DFT results

Crystal & Space group & System & Method & Atomic volume [Å³ per atom] & experiment \\
\hline
Zn2SeTe & P3m1 & -1% biaxial strain in the (10-10) plane & Stillinger-Weber (force field) & 25.3 & - \\
cadmium zinc fluoride (Cd$_2$ZnF$_6$) & Immm, orthorhombic & - & DFT (LDA) & 11.6 & - \\
Ge2 Ni3 Pt1 Si2 & Pm, monoclinic & +0.5% uniaxial strain along [010] & DFT-PBEsol & 13.3 & - \\
Ru-Ni compound Ru$_{11}$Ni & Pmm2, orthorhombic & - & DFT-r2SCAN & 13.3 & - \\
TiMoN2 & P-6m2 & P-6m2 order with 12% unlike pairs & PET-MAD-S 1.6 (machine-learned potential) & 9.9 & - \\
BiGaO3 & I4/mcm & - & DFT-r2SCAN & 11.5 & - \\
w-BN & P6$_3$mc, hexagonal & - & vdW-DF-C09 & 6.0 & BN (F-43m): volume 5.91 Å³/atom (diffraction) \\
TiRh3 & Pm-3m & - & DFT-PBEsol & 13.7 & volume 13.96 Å³/atom (diffraction) \\